With DFT-PBEsol, we obtain for ScGaSb<sub>2</sub> in R-3m, #166 a density of 6.210 g/cm³, a mean distance to the nearest neighbour of 2.878 Å, a lattice constant a of 3.882 Å, a lattice constant c of 22.02 Å and a mean distance from the Sb site to its 6 nearest neighbours of 2.897 Å.

Calculations on NiFe5Pt2 in Cmmm with DFT-PBE yield a density of 11.73 g/cm³, a mean distance to the nearest neighbour of 2.605 Å, a lattice constant a of 7.336 Å, a lattice constant b of 7.547 Å, a lattice constant c of 3.723 Å and a mean distance from the Ni site to its 12 nearest neighbours of 2.621 Å.

With DFT-PBE, we obtain for SeMoO6 in P4/mmm a density of 4.220 g/cm³, a mean distance to the nearest neighbour of 1.874 Å, a lattice constant a of 3.775 Å, a lattice constant c of 7.483 Å and a mean distance from the Se site to its 6 nearest neighbours of 1.875 Å.

Calculations on In3Al3N4P2 in P3m1 with DFT-r2SCAN yield a density of 4.663 g/cm³, a mean distance to the nearest neighbour of 2.091 Å, a lattice constant a of 3.578 Å, a lattice constant c of 17.46 Å and a mean distance from the P site to its 4 nearest neighbours of 2.317 Å.

With DFT-r2SCAN, we obtain for SrPbTi<sub>2</sub>O<sub>6</sub> in P4/mmm, #123 a density of 6.701 g/cm³, a mean distance to the nearest neighbour of 2.118 Å, a lattice constant a of 3.920 Å, a lattice constant c of 7.847 Å and a mean distance from the Ti site to its 6 nearest neighbours of 1.961 Å.

Calculations on HfMoCSi in R3m, #160 with DFT-r2SCAN yield a density of 9.179 g/cm³, a mean distance to the nearest neighbour of 2.292 Å, a lattice constant a of 3.233 Å, a lattice constant c of 18.86 Å and a mean distance from the Hf site to its 3 nearest neighbours of 2.237 Å.

Calculations on CrSnF<sub>6</sub> in R-3, #148 with DFT-PBEsol yield a density of 3.940 g/cm³, a mean distance to the nearest neighbour of 1.959 Å, a lattice constant a of 5.452 Å, a lattice constant c of 13.98 Å and a mean distance from the Cr site to its 6 nearest neighbours of 1.941 Å.

Calculations on Ga<sub>2</sub>AlSb<sub>3</sub> in I-4m2, #119 with DFT-r2SCAN yield a density of 5.065 g/cm³, a mean distance to the nearest neighbour of 2.660 Å, a lattice constant a of 4.350 Å, a lattice constant c of 18.42 Å and a mean distance from the Sb site to its 4 nearest neighbours of 2.662 Å.

Calculations on Ti<sub>2</sub>CN in C2/m, #12 with DFT-r2SCAN yield a density of 5.141 g/cm³, a mean distance to the nearest neighbour of 2.124 Å, a lattice constant a of 9.578 Å, a lattice constant b of 4.284 Å, a lattice constant c of 6.062 Å and a β of the conventional cell of 108.4 °.

Calculations on CdHg2S3 in C222 with DFT (LDA) yield a density of 6.868 g/cm³, a mean distance to the nearest neighbour of 2.510 Å, a lattice constant a of 5.817 Å, a lattice constant b of 17.45 Å, a lattice constant c of 5.811 Å and a mean distance from the S site to its 4 nearest neighbours of 2.518 Å.

With DFT-PBEsol, we obtain for SnPbSi2O8 in Pm a density of 6.807 g/cm³, a mean distance to the nearest neighbour of 1.877 Å, a lattice constant a of 4.449 Å, a lattice constant b of 2.992 Å, a lattice constant c of 9.346 Å and a β of the conventional cell of 90.13 °.

Calculations on ScGaS<sub>3</sub> in R3c, #161 with DFT-PBE yield a density of 3.450 g/cm³, a mean distance to the nearest neighbour of 2.434 Å, a lattice constant a of 6.395 Å, a lattice constant c of 17.20 Å and a mean distance from the Sc site to its 6 nearest neighbours of 2.574 Å.

With DFT-r2SCAN, we obtain for CsKAgAuCl6 in F-43m a density of 4.297 g/cm³, a mean distance to the nearest neighbour of 2.749 Å, a lattice constant a of 10.21 Å and a mean distance from the Au site to its 6 nearest neighbours of 2.527 Å.

With DFT-PBEsol, we obtain for spinel LiTi2O4 in Fd-3m (+0.75% biaxial strain in the (001) plane) a density of 3.764 g/cm³, a mean distance to the nearest neighbour of 1.992 Å, a shortest distance from Li to its first shell of neighbours of 1.995 Å, a longest distance from Li to its first shell of neighbours of 1.995 Å and a strain normal to the (001) plane of -0.759 %.

With DFT-PBEsol, we obtain for Ni<sub>6</sub>Si<sub>2</sub>Ge in P-6, #174 a density of 8.055 g/cm³, a mean distance to the nearest neighbour of 2.321 Å, a lattice constant a of 6.348 Å, a lattice constant c of 2.841 Å and a mean distance from the Ni site to its first shell of neighbours of 2.457 Å.

Calculations on Ag2Cl3 in R-3c with DFT-r2SCAN yield a density of 4.677 g/cm³, a mean distance to the nearest neighbour of 2.629 Å, a lattice constant a of 6.588 Å, a lattice constant c of 18.26 Å and a mean distance from the Cl site to its 4 nearest neighbours of 2.660 Å.

With DFT-PBEsol, we obtain for GeSi4C5 in I-4 a density of 3.799 g/cm³, a mean distance to the nearest neighbour of 1.898 Å, a lattice constant a of 6.970 Å, a lattice constant c of 4.410 Å and a mean distance from the Ge site to its 4 nearest neighbours of 1.980 Å.

With DFT-PBE, we obtain for CoPd in R-3m a density of 10.25 g/cm³, a mean distance to the nearest neighbour of 2.650 Å, a lattice constant a of 2.681 Å, a lattice constant c of 12.91 Å and a shortest distance from Pd to another atom of 2.650 Å.

Calculations on FeTaO<sub>4</sub> in Cmmm, #65 with DFT-r2SCAN (remark: not the ground state) yield a density of 7.460 g/cm³, a mean distance to the nearest neighbour of 1.986 Å, a lattice constant a of 6.542 Å, a lattice constant b of 6.704 Å, a lattice constant c of 3.053 Å and a shortest distance from Fe to another atom of 2.006 Å.

Calculations on InBAs<sub>2</sub> in R3, #146 with PBE+D3(BJ) yield a density of 5.205 g/cm³, a mean distance to the nearest neighbour of 2.167 Å, a lattice constant a of 6.482 Å, a lattice constant c of 21.74 Å and a mean distance from the As site to its first shell of neighbours of 2.038 Å.

Calculations on Zn<sub>6</sub>SeTe<sub>5</sub> in Cmmm, #65 with DFT-r2SCAN yield a density of 6.657 g/cm³, a mean distance to the nearest neighbour of 2.738 Å, a lattice constant a of 5.612 Å, a lattice constant b of 17.60 Å, a lattice constant c of 5.603 Å and a mean distance from the Zn site to its 6 nearest neighbours of 2.851 Å.

With DFT-PBEsol, we obtain for CdO in F-43m (+1.5% biaxial strain in the (001) plane) a density of 6.519 g/cm³, a mean distance to the nearest neighbour of 2.199 Å, a shortest distance from O to its first shell of neighbours of 2.199 Å, a longest distance from O to its first shell of neighbours of 2.199 Å and a strain normal to the (001) plane of -2.743 %. When unstrained CdO (cubic, Fm-3m) is measured, the density is 8150 kg/m³, or 8.15 g/cm³ (298 K).

With DFT-PBE, we obtain for La3Mo2N3O4 in Immm a density of 7.176 g/cm³, a mean distance to the nearest neighbour of 2.155 Å, a lattice constant a of 4.002 Å, a lattice constant b of 4.029 Å, a lattice constant c of 20.51 Å and a mean distance from the Mo site to its 5 nearest neighbours of 1.994 Å.

Calculations on Na4Br3Cl in Pm-3m with DFT-PBE yield a density of 2.885 g/cm³, a mean distance to the nearest neighbour of 2.978 Å, a lattice constant a of 5.956 Å and a mean distance from the Na site to its 6 nearest neighbours of 2.978 Å.

Calculations on BaSrBiCl in P4/mmm with DFT-PBEsol yield a density of 5.321 g/cm³, a mean distance to the nearest neighbour of 3.299 Å, a lattice constant a of 4.665 Å, a lattice constant c of 6.731 Å and a mean distance from the Bi site to its 6 nearest neighbours of 3.321 Å.

Calculations on rutile NiF2 in P42/mnm with DFT-PBEsol yield a density of 4.907 g/cm³, a mean distance to the nearest neighbour of 1.985 Å, a lattice constant a of 4.637 Å, a lattice constant c of 3.044 Å and a mean distance from the Ni site to its 6 nearest neighbours of 1.993 Å. Measurements on NiF2 (P42/mnm) find a density of 4.7 g/cm³ (tetragonal) and a = 4.651, c = 3.084 Å (tetragonal).

Calculations on Ti<sub>3</sub>Ga in P4/mmm, #123 with DFT-r2SCAN yield a density of 5.367 g/cm³, a mean distance to the nearest neighbour of 2.766 Å, a lattice constant a of 3.167 Å, a lattice constant c of 6.581 Å and a mean distance from the Ti site to its 14 nearest neighbours of 2.968 Å.

With DFT-PBEsol, we obtain for MnZnS2 in P-3m1 (remark: not the ground state) a density of 4.726 g/cm³, a mean distance to the nearest neighbour of 2.525 Å, a lattice constant a of 3.567 Å, a lattice constant c of 5.882 Å and a mean distance from the S site to its 6 nearest neighbours of 2.530 Å.

With DFT-PBEsol, we obtain for ThCr2Si2-type LaCo2P2 in I4/mmm a density of 6.841 g/cm³, a mean distance to the nearest neighbour of 2.377 Å, a lattice constant a of 3.731 Å, a lattice constant c of 11.12 Å and a mean distance from the P site to its 4 nearest neighbours of 2.197 Å. When LaCo2P2 (I4/mmm) is measured, a = 3.815, c = 11.04 Å.

Calculations on B1 MgO with PBE+D3(BJ) yield a density of 3.610 g/cm³, a mean distance to the nearest neighbour of 2.101 Å, a lattice constant a of 4.201 Å and a mean distance from the Mg site to its 2 nearest neighbours of 2.101 Å. Measurements on it find a density of 3.56 g/cm³ (periclase, synthetic) and a = 4.216 Å (rocksalt, bulk crystal).

With DFT-r2SCAN, we obtain for TaNbP<sub>2</sub> in Pmm2, #25 (Pmm2 site ordering, fraction of unlike pairs = 38%) a density of 8.800 g/cm³, a mean distance to the nearest neighbour of 2.532 Å, a lattice constant a of 3.327 Å, a lattice constant b of 3.332 Å and a lattice constant c of 22.86 Å.

Calculations on Nb<sub>2</sub>CN in P4/mmm, #123 with DFT-PBE yield a density of 7.981 g/cm³, a mean distance to the nearest neighbour of 2.225 Å, a lattice constant a of 3.146 Å, a lattice constant c of 4.453 Å and a mean distance from the Nb site to its 6 nearest neighbours of 2.225 Å.